Computed values

Within rSCAN, rhombohedral CuBiSeTe (space group R-3m, No. 166) is found to have a computed band gap of 0.59 eV.

Within r2SCAN meta-GGA, orthorhombic CdZnTe2 (space group Pna21, No. 33) (-3.6% uniaxial strain along [001]) is found to have a longest distance from Cd to its first shell of neighbours of 2.833 Å and a mean transverse strain of 0.976 %.

Pb2Cd4Se3Te3 (space group Cm) (at 1.5 GPa) was studied in DFT (PBEsol), where its longest distance from Se to its first shell of neighbours equals 2.825 Å and its change in volume equals -4.627 %.

orthorhombic Al5As4Sb (space group Imm2, No. 44) (+3.6% biaxial strain in the (001) plane, other dimensions held) was studied in r2SCAN50, where its computed band gap equals 3.73 eV.

Within DFT (PBEsol), CoNiCu6 (space group P4/mmm) (on the lattice of NiPtCu6) is found to have a density of states within about 0.2 eV of the Fermi level of 0.909 states/eV per atom, a spin polarisation near the Fermi level of -56.48 % and a largest spin moment on one atom of 1.475 μB.

trigonal silicon telluride (space group P-31m, No. 162) was studied in rev-vdW-DF2, where its volume equals 28.1 Å³ per atom.

Within revTPSS, orthorhombic ZrTaSiGe (space group Pmmm, No. 47) is found to have a density of states within about 0.2 eV of the Fermi level of 0.501 states/eV per atom and a mean Fermi velocity of 5.937 10⁵ m/s.

TiCrIr6 (space group P-6m2) was studied in SevenNet-0 (machine-learned potential), where its lowest optical phonon at the zone centre (negative if imaginary) equals 47.05 cm⁻¹.

CuCoSnSe4 (space group Imma) was studied in r2SCAN meta-GGA, where its volume equals 20.9 Å³ per atom.

Within HSE06 hybrid DFT, 2H-copper aluminum oxide (space group P63/mmc, No. 194) (+1.5% biaxial strain in the (10-10) plane, other dimensions held) is found to have a mean distance to the nearest neighbour of 1.901 Å, a shortest distance from Al to its first shell of neighbours of 1.913 Å and a longest distance from Al to its first shell of neighbours of 1.931 Å.

HfPd8 (space group I4/mmm) (+2% uniaxial strain along [001]) was studied in AM05, where its density of states within about 0.2 eV of the Fermi level equals 0.994 states/eV per atom.

tetragonal MgCdSnPbS4 (space group I-4, No. 82) was studied in HSE06 hybrid DFT, where its electron effective mass equals 0.51 electron masses.

K2NiF4-type barium orthostannate was studied in HSE06 hybrid DFT, where its computed band gap equals 4.45 eV.

rhombohedral Fe6PbSi (space group R-3m, No. 166) was studied in LAK, where its density of states within about 0.2 eV of the Fermi level equals 0.529 states/eV per atom, its spin polarisation near the Fermi level equals -45.79 % and its largest spin moment on one atom equals 2.928 μB.

Within r2SCAN+rVV10, Ta6MoW4Rh (space group Imm2) (remark: doubtful: it includes the strain energy of another functional's geometry) is found to have a formation energy of -0.20 eV per atom.

Within vdW-DF2, PtS2 (space group R-3m) (at 8 GPa) is found to have a computed smallest direct gap of 0.750 eV.

Within DFT (PBEsol), HfZr6N7 (space group R-3m) (at 6 GPa) is found to have a density of states within about 0.4 eV of the Fermi level of 0.317 states/eV per atom.

tetragonal Sc4ZrLi5 (space group P4/mmm, No. 123) was studied in DFT (PBEsol), where its elastic constant C33 equals 54.00 GPa, its elastic constant C44 equals 33.25 GPa, its Poisson's ratio (Hill average) equals 0.275, its longitudinal speed of sound in a polycrystal equals 5.258 km/s, its transverse speed of sound in a polycrystal equals 2.927 km/s and its elastic Debye temperature equals 357.3 K.

Within r2SCAN meta-GGA, Mg3Sc2Co2 (space group C2/m) (-2.4% uniaxial strain along [001]) is found to have a density of states within about 0.2 eV of the Fermi level of 0.574 states/eV per atom, an energy relative to the unstrained cell of 1.855 meV/atom and a uniaxial stress, positive in tension of -1.354 GPa.

AgGa2S3Cl (space group Cm) was studied in DFT (PBEsol), where its bulk modulus equals 32 GPa.

α-quartz germanium dioxide (+0.75% uniaxial strain along [1-100]) was studied in HSE06 hybrid DFT, where its computed smallest direct gap equals 5.613 eV. Measurements on unstrained GeO2 (hexagonal, quartz type, P3121) find a band gap of 6.6 eV.

orthorhombic SnGe3S4 (space group Pmmm, No. 47) was studied in DFT (PBEsol), where its formation energy equals -0.30 eV per atom.

monoclinic InAl3N2As2 (space group Cm, No. 8) (at 6 GPa) was studied in mBEEF (remark: doubtful: the average over energy may be far from the value at the Fermi level itself, and can even change the other way), where its density of states within about 0.2 eV of the Fermi level equals 0.039 states/eV per atom.

Within HSE06+D3, Ga2TeSe (space group P3m1) is found to have a computed smallest direct gap of 1.185 eV. In experiments on GaTe0.5Se0.5 (alloy, monoclinic, C2/m), the band gap is 1.8 eV (nanostructure, photoluminescence).

LiCrS2 (space group C2/m) (at 3 GPa) was studied in AM05, where its largest spin moment on one atom equals 2.614 μB. Experimentally, LiCrS2 (P-3m1) at ambient pressure has an ordered moment of 2.26 μB (for Cr, powder neutron diffraction).

monoclinic CuHg2GaSe3S (space group Cc, No. 9) was studied in HSE06 hybrid DFT (remark: doubtful: it includes the strain energy of another functional's geometry), where its energy relative to the Cm order with 67% unlike pairs equals -0.956 meV/atom.

C10H10F4N2Zn (space group P21/c) was studied in r2SCAN+D3(BJ), where its hole mass (harmonic mean over directions) equals 3.470 m_e.

tetragonal LaAgF4 (space group P4/mmm, No. 123) was studied in WC (remark: doubtful), where its hole mass (harmonic mean over directions) equals 6.464 m_e.

Sc2TeSe (space group P4/mmm) was studied in r2SCAN meta-GGA, where its density of states within about 0.2 eV of the Fermi level equals 0.701 states/eV per atom, its mean Fermi velocity equals 5.535 10⁵ m/s, its shear modulus (Hill average) equals 36.18 GPa, its Young's modulus (Hill average) equals 93.58 GPa, its elastic constant C11 equals 122.9 GPa and its elastic constant C12 equals 80.42 GPa.

ZnSiPAs (space group Cc) was studied in DFT (PBEsol), where its transverse speed of sound in a polycrystal equals 3.459 km/s and its elastic Debye temperature equals 421.4 K.

Within EAM (force field), orthorhombic MoFe3 (space group Pmmn, No. 59) (remark: doubtful: it relaxed to a cell whose proportions differ from the given one's by over 8%; without LO-TO splitting) is found to have a highest zone-center phonon of 297 cm⁻¹.

Within PET-MAD-S 1.6 (machine-learned potential), tetragonal HfZrSi2 (space group P4/mmm, No. 123) (remark: without LO-TO splitting) is found to have a highest zone-center phonon of 378 cm⁻¹.